Calculated properties

| formula | space group | system | theory | remark | result | observed |
|---|---|---|---|---|---|---|
| chromium iron zinc nitride (CrFe2ZnN) | P4/mmm, no. 123 | - | SevenNet-0 (machine-learned potential) | - | bulk modulus K 211 GPa | - |
| As3Ge2PSn2 | C2, no. 5 | - | PBEsol | - | volume 23 Å^3/atom | - |
| Ga2SSe | P2/m, no. 10 | - | GW (G0W0 from r2SCAN) | - | calculated smallest direct gap 2.732 eV | - |
| C4Se6 | P21/c, no. 14 | - | LDA | doubtful: it includes the strain energy of another functional's geometry | ΔE_f 0.7 eV/atom | - |
| Cs2TlCl5 | I4mm | +0.75% uniaxial strain along [110] | r2SCAN0 | - | volume 37 Å^3/atom | unstrained Cs2TlCl5 (Pnma): volume 32.49 Å³/atom (diffraction) |
| titanium vanadium carbide (TiV2C2) | Immm, no. 71 | - | MS-B86bl | - | volume 11 Å^3/atom | - |
| BGaIn3Sb5 | R3m, no. 160 | -3% [0001] uniaxial strain, lateral dimensions fixed | PBEsol | - | DOS near E_F (about ±0.2 eV) 0.098 states/eV per atom; E_strain 9.323 meV/atom; uniaxial stress (tension positive) -3.311 GPa | - |
| orthorhombic BaSi2 | - | at p = 2 GPa | PBEsol | - | volume 27 Å^3/atom | BaSi2 (Pnma) at ambient pressure: volume 29.03 Å³/atom (diffraction) |
| thallium nickel gallium fluoride (TlNiGaF6) | P312, no. 149 | - | PBEsol | - | stiffness matrix element C44 14.32 GPa; maximum spin magnetic moment on a single atom 1.689 μ_B; Poisson's ratio ν_H in the Hill approximation 0.338; longitudinal sound velocity v_l (polycrystalline) 3.579 km s⁻¹; S-wave velocity of the polycrystalline material 1.770 km s⁻¹; Debye temperature Θ_D from the average sound velocity 235.4 K | - |
| magnesium cadmium germanide (MgCdGe) | F-43m, no. 216 | - | LDA | - | longitudinal sound velocity v_l (polycrystalline) 4.060 km s⁻¹; S-wave velocity of the polycrystalline material 2.052 km s⁻¹; Debye temperature Θ_D from the average sound velocity 248.3 K | - |
| Mn2Co3Au3 | Pmmm | - | r2SCAN | - | ΔE_f -0.1 eV/atom | - |
| rubidium sodium iron bromide (Rb2NaFeBr6) | Fm-3m, no. 225 | - | PET-OMat-S (machine-learned potential) | not the ground state; without LO-TO splitting | highest optical phonon frequency at Γ 175 cm⁻¹ | - |
| intermetallic MnFeCo2Pt4 | Pmm2, no. 25 | - | PBEsol | - | volume 13 Å^3/atom | - |
| rock salt SeSn | Fm-3m, no. 225 | at p = 2 GPa | WC | - | volume 25 Å^3/atom | SeSn (Fm-3m) at ambient pressure: volume 27.27 Å³/atom (diffraction) |
| intermetallic Hf3FeCu | Fmmm, no. 69 | - | PET-OMat-S (machine-learned potential) | - | volume 18 Å^3/atom | - |
| scandium rhodium copper germanide (Sc3RhCu2Ge3) | Amm2, no. 38 | - | r2SCAN | - | DOS near E_F (about ±0.2 eV) 0.515 states/eV per atom | - |
| SeTe5Y4 | C2/m, no. 12 | -2.4% (010) biaxial strain | HSE06 | - | E_strain 9.143 meV/atom; mean biaxial stress (tension positive) -1.857 GPa | - |
| CTe2 | Pbcn | - | rev-vdW-DF2 | - | conduction-band effective mass 0.58 m₀ | - |
| Al6BAs7 | R3m | - | r2SCAN | - | unit-cell parameter a 3.936 angstrom; lattice constant c 67.78 angstrom; calculated density 3.820 g/cc; average nearest-neighbour interatomic distance 2.374 angstrom | - |
| AgCuSe4SiZn | I-4, no. 82 | - | SCAN0 | - | calculated smallest direct gap 2.264 eV; median energy of optical transitions 6.835 eV | - |
| CoCu3In2 | Cm | - | PBEsol+DMFT | - | calculated bandgap energy 0.0 eV | - |
| Al2CoCuRu2Ti2 | P-4m2, no. 115 | - | PBEsol | - | stiffness matrix element C33 274.4 GPa; stiffness matrix element C44 115.9 GPa; Poisson's ratio ν_H in the Hill approximation 0.307; longitudinal sound velocity v_l (polycrystalline) 6.522 km s⁻¹; S-wave velocity of the polycrystalline material 3.443 km s⁻¹; Debye temperature Θ_D from the average sound velocity 485.4 K | - |
| Pb2S4Si | P21/m, no. 11 | - | optB88-vdW | doubtful | orientationally averaged effective hole mass (harmonic average) 0.586 m₀ | - |
| AsF5Fr2O | I4mm, no. 107 | - | PET-MAD-S 1.6 (machine-learned potential) | - | volume 21 Å^3/atom | - |
| Cu3Au-type Cu3Pd | - | uniaxially strained by -2% along [111] | PET-OMat-S (machine-learned potential) | - | E_strain 3.448 meV/atom; uniaxial stress (tension positive) -4.305 GPa | - |
| titanium telluride (Ti5Te4) | I4/m, no. 87 | - | PBEsol | - | unit-cell parameter a 10.08 angstrom; lattice constant c 3.658 angstrom; calculated density 6.694 g/cc; average nearest-neighbour interatomic distance 2.767 angstrom | a = 10.164, c = 3.772 Å (tetragonal) |
| δ-Pd2Al3 | P-3m1 | +3.38% shear strain between [0001] and [11-20] | PBEsol | - | DOS near E_F (about ±0.2 eV) 0.233 states/eV per atom; E_strain 3.697 meV/atom; shearing stress (τ) 2.252 GPa | - |
| CuH4WNTe4 | I-4 | - | HSE06+D3 | - | calculated smallest direct gap 1.407 eV | - |
| barium germanide (BaGe2) | P-3m1, no. 164 | - | WC | - | volume 28 Å^3/atom | BaGe2 (I41/amd): volume 27.76 Å³/atom (diffraction) |
| SSeSrZn | R3m, no. 160 | - | PBEsol | without LO-TO splitting | highest optical phonon frequency at Γ 234 cm⁻¹ | - |
| intermetallic HfTiNbPb | P4mm, no. 99 | - | N12 | - | ΔE_f -0.1 eV/atom | - |
| barium iron rhodium oxide (BaFeRhO6) | P312, no. 149 | at p = 1.5 GPa | BLYP | doubtful | magnetic moment 0.1 μB per atom | - |